Calculated properties

[PBEsol] CsCl-type neptunium arsenide: density of states within about 0.2 eV of the Fermi energy = 2.245 states/eV per atom, average vF = 1.351 10⁵ m/s, spin polarization near the Fermi level = 90.57 %, VRH shear modulus G = 31.03 GPa, VRH Young's modulus = 85.04 GPa, max. atomic spin moment ms = 3.747 Bohr magnetons; vs measured: NpAs (Fm-3m): ordered moment = 2.5 μB (for Np)
[r²SCAN] PdCo2Pt5Ni2 (P2/m): density of states within about 0.2 eV of the Fermi energy = 0.826 states/eV per atom, spin polarization near the Fermi level = -51.12 %, max. atomic spin moment ms = 2.215 Bohr magnetons